{"formula": "LT-GePtTi", "xc": "HSE", "calculated direct band gap [eV]": 2.55}
{"formula": "HfGeTe4", "sg": "Cmc21", "xc": "HSE", "calculated direct band gap [eV]": 0.87}
{"formula": "PbCl2-type BaBrCl", "sg": "Pnma, orthorhombic", "xc": "HSE", "calculated direct band gap [eV]": 5.62}
{"formula": "hexagonal CuLi5N2", "sg": "P6/mmm, hexagonal", "xc": "r²SCAN", "calculated direct band gap [eV]": 1.01}
{"formula": "orthorhombic Cl3CsGe", "sg": "Cmc21, orthorhombic", "xc": "HSE", "calculated direct band gap [eV]": 2.36}
{"formula": "orthorhombic O4SnTi", "sg": "Cmm2, orthorhombic", "xc": "r²SCAN", "calculated direct band gap [eV]": 2.42}
{"formula": "InAlTe3", "sg": "Cc", "xc": "HSE", "calculated direct band gap [eV]": 1.84, "calculated fundamental gap including spin–orbit effects [eV]": 1.61}
{"formula": "monoclinic C2N2S2Sr", "sg": "C2/m, monoclinic", "xc": "HSE", "calculated direct band gap [eV]": 4.41}
{"formula": "Tl3NbO4", "sg": "P63", "xc": "HSE", "calculated direct band gap [eV]": 3.94, "calculated fundamental gap including spin–orbit effects [eV]": 3.47}
{"formula": "rhombohedral CuLi3O2", "sg": "R-3m, rhombohedral", "xc": "HSE", "calculated direct band gap [eV]": 3.87}
{"formula": "hexagonal NNaSn", "sg": "P63mc, hexagonal", "xc": "HSE", "calculated direct band gap [eV]": 2.11}
{"formula": "wurtz-stannite AgCd2GaSe4", "xc": "HSE", "calculated direct band gap [eV]": 1.53, "experimental value": "band gap 1.7 eV (293 K, optical absorption edge)"}
{"formula": "hexagonal As4BrKO6", "sg": "P6/mmm, hexagonal", "xc": "HSE", "calculated direct band gap [eV]": 4.46}
{"formula": "Al2Ge2Te5", "sg": "P-3m1", "xc": "HSE", "calculated direct band gap [eV]": 1.28}
{"formula": "hexagonal Bi2CaMg2", "sg": "P63/mmc, hexagonal", "xc": "HSE", "calculated direct band gap [eV]": 0.80}
{"formula": "BaSr2GaS4Cl", "sg": "I4/mcm", "xc": "HSE", "calculated direct band gap [eV]": 4.11}